Calculated properties

- gamma-MoC (P-6m2), Mg substituting for Mo, 1 in 18: DFT (PBEsol) electronic density of states near the Fermi level (within about 0.4 eV) 0.329 states/eV per atom
- yttrium silicide (Y3Si) (#62), (010) slab, 9.0 Å slab: HSE12s calculated E_gap 0.00 eV
- BaMg2Au intermetallic (#160): PET-OMAD-S (machine-learned potential) (remark: without LO-TO splitting) ω_max(Γ) 266 cm-1
- NiSi2P3(100) (#44), 5.2 Å slab: r2SCAN meta-GGA surface energy γ 1.03 J m⁻²
- Y6Ni2Li3CuAl6 (#174): PET-OMat-S (machine-learned potential) GH 29.60 GPa, VRH Young's modulus 76.12 GPa, highest zone-center phonon frequency of the computed cell 391.9 cm-1, ΔE_mix vs. P-62m Y3NiCu2Al3 and P-62m Y3NiLi2Al3 -0.110 meV per atom, Poisson's ratio (Hill) 0.286, aggregate compressional wave velocity VP 4.862 km s⁻¹
- strontium gold phosphide (SrAuP) (#71), (100) slab, 8.6 Å slab: optB88-vdW (remark: doubtful: it includes the strain energy of another functional's geometry) surface energy γ 1.10 J m⁻²
- tantalum silicide (Ta3Si) (#1), niobium at the tantalum position (NbTa) (4-fold site), substituted fraction x = 1/24: r2SCAN meta-GGA energy of substitution -0.04 eV
- AgAl intermetallic (#227), (001) slab, 10.0 Å slab: DFT-LDA work function Φ 4.65 eV
- Co2Pd2Ni5 (C2/m): DFT (PBEsol) electronic density of states near the Fermi level (within about 0.2 eV) 1.139 states/eV per atom, spin polarization ratio near the Fermi energy -72.40 %, GH 98.48 GPa, VRH Young's modulus 257.3 GPa, maximum local spin moment 1.858 Bohr magnetons, Poisson's ratio (Hill) 0.306
- Sc4Ge2Sb (#122), bismuth at the antimony position (BiSb), substituted fraction x = 1/4: SCAN+rVV10 electronic density of states near the Fermi level (within about 0.4 eV) 0.720 states/eV per atom
- Zr4Sn (Imma): r2SCAN meta-GGA ΔHf -0.25 eV/atom
- HfPdCuIn intermetallic (#216): r2SCAN meta-GGA lattice parameter a 6.457 Å, density 11.43 g cm⁻³, mean distance to the closest neighbouring atom 2.796 Å, minimum distance between any two atoms 2.796 Å
- LaScNi2Ga2 intermetallic (#164), (11-20) slab, 8.5 Å slab: DFT-LDA work function Φ 3.86 eV
- Sb2Se2Te (#160), germanium at the tellurium position (GeTe), substituted fraction x = 1/7: r²SCAN+D3(BJ) lattice parameter a 4.092 Å, lattice constant c 29.32 Å, average bond length at the dopant site (3 nearest neighbors) 2.724 Å, change in average atomic volume -1.838 %
- SiTe (#36), 2D sheet, number of layers: 1: SCAN+rVV10 cleavage energy 0.28 J m⁻²
- barium tantalum ruthenium oxide (Ba2TaRuO6) (#225), antimony at the tantalum position (SbTa), substituted fraction x = 1/4: r²SCAN+D3(BJ) energy of substitution 6.47 eV
- vanadium carbide (V4C3) (#166), (10-11) slab, 12.5 Å slab: r2SCAN meta-GGA surface energy γ 3.60 J m⁻²
- BaScAu intermetallic (#129): AM05 (remark: doubtful: it includes the strain energy of another functional's geometry) ΔHf -0.46 eV/atom
- SrTiO3 (P21/m), (010) surface, 7.7 Å film: DFT (PBEsol) CBM depth below vacuum 1.56 eV; vs experimental value: SrTiO3 (perovskite, Pm-3m): electron affinity 4.1 eV (single crystal)
- barium copper telluride (BaCu2Te2) (#62), (010) slab, 6.6 Å slab: HSE06 hybrid DFT ionization potential 4.31 eV
- barium scandium gold telluride (BaScAuTe3) (#11), (110) slab, 11.5 Å slab: mBEEF (remark: doubtful: it includes the strain energy of another functional's geometry) surface energy γ 0.30 J m⁻²
- HfCoNiGa intermetallic (#216), aluminum at the gallium position (AlGa), substituted fraction x = 1/8: r2SCAN meta-GGA lattice parameter a 6.045 Å, average bond length at the dopant site (8 nearest neighbors) 2.603 Å, change in average atomic volume 0.113 %
- KAs4O6Br (#191), neutral oxygen-site vacancy (VO), 36-atom cell, μi = μi(pure element): DFT (PBEsol) E_form 3.40 eV
- Pd9Te17N (#160): rev-vdW-DF2 electronic density of states near the Fermi level (within about 0.4 eV) 0.505 states/eV per atom
- brannerite UTi2O6, scandium at the titanium position (ScTi), substituted fraction x = 1/8: r2SCAN meta-GGA (remark: doubtful) electronic density of states near the Fermi level (within about 0.4 eV) 0.253 states/eV per atom, spin polarization ratio near the Fermi energy 75.48 %
- Ag4Al3 intermetallic (#69): EAM (force field) mean atomic volume 17.5 Å³ per atom
- titanium gallium silicide (Ti5GaSi2) (#140), neutral gallium-site vacancy (VGa), 32-site supercell: DFT-LDA electronic density of states near the Fermi level (within about 0.4 eV) 1.193 states/eV per atom
- silver tin telluride (Ag2SnTe3) (#36): DFT (PBEsol) incompressibility 44 GPa
- MnCu2Ga intermetallic (#225), (110) slab, 8.3 Å slab: HSE06 hybrid DFT electronic density of states near the Fermi level (within about 0.2 eV) 0.299 states/eV per atom, maximum local spin moment 4.410 Bohr magnetons
- In2Ga6N7As (#156), neutral indium-site vacancy (VIn) (site 1 of 2), 48-site supercell: N12 (remark: doubtful: the moment doesn't fit the electron count, so bands are partly filled on this k-mesh) total spin magnetic moment of the cell 1.957 Bohr magnetons, maximum local spin moment 0.492 Bohr magnetons
- hafnium zirconium carbide (Hf3Zr2C5) (#139), (110) slab, 9.3 Å slab: vdW-DF3-opt1 electronic density of states near the Fermi level (within about 0.2 eV) 0.166 states/eV per atom
- LaIr4Zn8 intermetallic (#12): MS0 electronic density of states near the Fermi level (within about 0.4 eV) 0.412 states/eV per atom